{"compound": "ScAgTe2", "space_group": "P3m1", "method": "r2SCAN+rVV10", "density [g cm⁻³]": 5.89, "E_coh [eV atom⁻¹]": 3.98}
{"compound": "AlLiAsCl7", "space_group": "P63mc", "method": "HSE06", "calculated lowest direct bandgap [eV]": 4.73}
{"compound": "BiAgRb2Cl6", "space_group": "Fm-3m", "method": "r2SCAN+rVV10", "net spin moment [μB per atom]": 0.0}
{"compound": "MoVNaO6", "space_group": "Cm", "method": "r²SCAN", "net spin moment [μB per atom]": 0.0}
{"compound": "CdBaOS", "space_group": "P63mc", "method": "HSE06", "calculated lowest direct bandgap [eV]": 3.03}
{"compound": "MnNiTeO6", "space_group": "P42nm", "method": "r²SCAN", "volume per atom [A^3/atom]": 10}
{"compound": "Bi2BaO6", "space_group": "P-31m", "method": "r2SCANh", "calculated band gap [eV]": 2.8, "measured": "optical gap 2.6 eV (diffuse reflectance)"}
{"compound": "Ba(OH)2·H2O", "space_group": "Pmc21", "method": "GGA-PBE", "ΔEf [eV atom⁻¹]": -1.5, "measured": "Ba(OH)2(H2O) (phase not stated): formation enthalpy -299 kcal/mol (298 K)"}
{"compound": "TiSe2O6", "space_group": "P21/c", "method": "r²SCAN", "volume per atom [A^3/atom]": 14, "measured": "volume 13.75 Å³/atom (diffraction)"}
{"compound": "NaTaWO6", "space_group": "Ima2", "method": "r²SCAN", "B0 [GPa]": 96}
{"compound": "Cu2LaSrO4", "space_group": "I-42m", "method": "GGA-PBE", "density [g cm⁻³]": 6.34, "formation energy ΔEcp relative to the most competing phases [meV per atom]": 76, "E_coh [eV atom⁻¹]": 5.11, "DOS at the Fermi level [per eV per atom]": 0.17}
{"compound": "Hg3Te2Br2", "space_group": "I213", "method": "HSE06", "calculated band gap [eV]": 2.5, "measured": "band gap 2.5 eV"}
{"compound": "VAgCl6", "space_group": "P42/m", "method": "r2SCAN+rVV10", "volume per atom [A^3/atom]": 23}
{"compound": "Be2ScCN", "space_group": "P3m1", "method": "r2SCAN+rVV10", "density [g cm⁻³]": 3.42, "formation energy ΔEcp relative to the most competing phases [meV per atom]": 88, "E_coh [eV atom⁻¹]": 5.89}
{"compound": "ZnEuSiS4", "space_group": "Ama2", "method": "GGA-PBE", "largest atomic magnetic moment [Bohr magnetons]": 6.84, "μ_0M_s [T]": 0.51, "lowest energy among non-FM spin configurations, referenced to FM [meV per magnetic atom]": 0.0}
{"compound": "Cr3O8", "space_group": "P21/c", "method": "r²SCAN", "net spin moment [μB per atom]": 0.0}